Computed values

When 51R-SiC [No. 160] (+0.5% biaxial strain in the (0001) plane) is calculated with MACE-MPA-0 (machine-learned potential), the volume per atom is 11 A^3/atom. As measured, unstrained SiC (51-layer polytype, R3m) has a volume of 10.34 Å³/atom (diffraction).
We ran r²SCAN+D3(BJ) on Sn2Se3Te [P3m1] and found that its electronic DOS in a window of about ±0.2 eV centered on the Fermi energy is 0.490 states/eV per atom.